CTA (CsTiO(AsO4)): calculated and measured properties

Volume
- calculated, r2SCAN meta-GGA: 15.53 Å³/atom
- calculated, HSE06 hybrid DFT: 15.54 Å³/atom
- lab: 15.47 Å³/atom (297 K, diffraction)
- lab: 15.42 Å³/atom (183 K, diffraction)
- lab: 15.45 Å³/atom (diffraction)

Density
- calculated, r2SCAN meta-GGA: 4.49 g/cm³
- calculated, HSE06 hybrid DFT: 4.48 g/cm³
- lab: 4.511 g/cm³ (single crystal)